BaNbS3 (space group P6_3/mmc) | DFT-PBEsol | mass density 4.848 g/cc | ⟨dNN⟩ 2.656 Å | unit-cell edge length a 6.766 Å | c-axis length 5.640 Å | mean bond length between the Nb site and its 6 nearest neighbours 2.475 Å
Rb2Mg2SbBi (space group P4mm) | PET-MAD-S 1.6 (machine-learned potential) | min. optical phonon freq. at Γ (imag. as negative) 59.83 1/cm
SnSi3C2Ge2 (space group Pm) | DFT-PBE | volume 16.3 Å^3/atom
WNbSe2Te2 (space group P3m1) | rev-vdW-DF2 | volume 23.6 Å^3/atom
Hf2ZrSiO8 (space group Amm2) | MACE-MPA-0 (machine-learned potential) | volume 11.2 Å^3/atom
Cd2HgS3 (space group P3m1), biaxially strained by +2% in the (0001) plane | PET-OMAD-S (machine-learned potential) | volume 25.4 Å^3/atom
2H-WSSe, biaxially strained by +1% in the (0001) plane | DFT (LDA) | calculated energy gap 0.65 eV [lab value: WSSe (P3m1): optical gap 1.89 eV (film, 1 layer, 4 K, reflectance contrast and photoluminescence)]
ordered Sn0.5Ge0.5O2 (space group Cmmm), -0.8% uniaxial deformation along [100] | DFT-PBE | volume 11.1 Å^3/atom
Ga6NP3Sb2 (space group P3m1) | MACE-MPA-0 (machine-learned potential) | volume 21.9 Å^3/atom
alpha-lithium gallate (space group R-3m) | GW (G₀W₀@PBE) | calculated lowest direct bandgap 6.332 eV [lab value: LiGaO2 (Pna21): optical gap 5.6 eV (at an unstated temperature, on a sample made by ion exchange)]
Hf2ZrTiS8 (space group P2/m), biaxially strained by -1% in the (001) plane | SevenNet-0+D3(BJ) (machine-learned potential) | energy relative to the unstrained structure 2.078 meV/atom | direction-averaged in-plane stress σip (positive for tension) -1.591 GPa
sodium gadolinium sulfide (space group R-3m) | DFT (LDA) | volume 21.7 Å^3/atom [lab value: volume 23.16 Å³/atom (293 K, diffraction)]
In6SbBi5 (space group Pmm2), biaxially strained by +2% in the (001) plane | DFT-PBE (remark: doubtful) | density of states within about 0.4 eV of the Fermi energy 0.347 states/eV per atom
lithium tantalate (space group R3c), at 12 GPa | DFT-PBEsol | volume 9.7 Å^3/atom [lab value: LiTaO3 (R3c) at ambient pressure: volume 10.57 Å³/atom (293 K, diffraction)]
RuCoSi4 (space group R-3m), at 16 GPa | PW91 | density of states within about 0.4 eV of the Fermi energy 0.356 states/eV per atom
germanium | DFT-r2SCAN | calculated energy gap 0.36 eV
CdHgZn2S4 (space group P3m1), P3m1 ordering, 40% unlike pairs | SevenNet-l3i5 (machine-learned potential) | relative energy vs. the P3m1 ordering with 20% heteroatomic pairs 1.362 meV/atom
SnO, sheet, +3% uniaxial strain along a shortest lattice vector | MS2 | E_vac − E_VBM 5.71 eV
NiAgCu2In2 (space group P-6m2), at 4.5 GPa | rVV10 | density of states within about 0.2 eV of the Fermi energy 0.313 states/eV per atom
TaNbSb2 (space group P1), Cm order | PET-OMat-S+D3(BJ) (machine-learned potential) | energy relative to the Pc ordering -0.263 meV/atom
cubic perovskite rubidium lead trichloride (space group Pm-3m) | GLLB-SC | me* 0.31 m₀
Hf2ZrCN2 (space group C2) | SevenNet-0 (machine-learned potential) | formation energy per atom -1.55 eV atom⁻¹
YSc2InN4 (space group R3m) | DFT-r2SCAN | me* 0.44 m₀
CaPbRu2O6 (space group I-42m), in the unit cell of SrPbRu2O6 | DFT (LDA) | density of states within about 0.2 eV of the Fermi energy 0.808 states/eV per atom | spin polarization near EF -25.92 % | highest spin magnetic moment among all atomic sites 0.583 μ_B